Co4ZnS5 [R3m]
functional: r2SCAN+rVV10
volume: 18.1 Å^3/atom

Ni3V2MgSb3 [Imm2]
functional: r2SCAN
volume: 17.3 Å^3/atom

Mo2Na3Br9 [Cm]
functional: r2SCAN+rVV10
volume: 28.0 Å^3/atom

ZnAl2S4 [R-3m]
functional: r2SCANh
volume: 20.5 Å^3/atom
experiment: ZnAl2S4 (Fd-3m): volume = 17.88 Å³/atom (diffraction)

VSiC2 [R-3m]
functional: r2SCAN
volume: 8.7 Å^3/atom

CoFeHf2Sb2 [P-4m2]
functional: PBE
volume: 18.9 Å^3/atom

CuPt2Lu [Fm-3m]
functional: PBE
volume: 17.0 Å^3/atom

TlInS2 [I-4m2]
functional: HSEsol
volume: 25.3 Å^3/atom
experiment: TlInS2 (P63/mmc): volume = 23.63 Å³/atom (diffraction)

Ga2CuPt5 [I4/mmm], nonmagnetic calculation
functional: r2SCAN
volume: 14.5 Å^3/atom

PbPtLi2 [Fm-3m]
functional: r2SCAN
volume: 15.9 Å^3/atom

P4O6 (phosphorus(III) oxide) [P21/m]
functional: r2SCAN+D4
volume: 15.1 Å^3/atom
experiment: volume = 16.60 Å³/atom (diffraction)

LaCuSn2 [Cmcm]
functional: r2SCAN
volume: 24.5 Å^3/atom

GaOs4W2Sb [P4/mmm]
functional: r2SCAN
volume: 15.2 Å^3/atom

Au3SrGe [P4/nmm]
functional: r2SCAN
volume: 22.1 Å^3/atom
experiment: volume = 21.52 Å³/atom (110 K, diffraction)

RuLa2 [R-3m]
functional: r2SCAN+rVV10
volume: 29.9 Å^3/atom

PbTlRbO2 [P21/c]
functional: r2SCAN+rVV10
volume: 21.7 Å^3/atom

Mn2HfSi2 [I4/mmm]
functional: r2SCAN
volume: 14.2 Å^3/atom

GaZn2PN4 [I-42m]
functional: r2SCANh
volume: 10.5 Å^3/atom

KMg2GaF6 [R3m]
functional: r2SCAN
volume: 12.7 Å^3/atom

rhombohedral perovskite AlBiO3
functional: vdW-DF3-opt2
volume: 11.1 Å^3/atom

Ir2TaHf3Ge2 [Amm2]
functional: PBE
volume: 18.2 Å^3/atom

Fe2TiP2 [P-3m1]
functional: r2SCAN
volume: 13.5 Å^3/atom

Eu2LiSi3 [C2/m]
functional: r2SCAN
volume: 21.7 Å^3/atom

Na2B4O10C2 [Pm]
functional: r2SCAN
volume: 15.2 Å^3/atom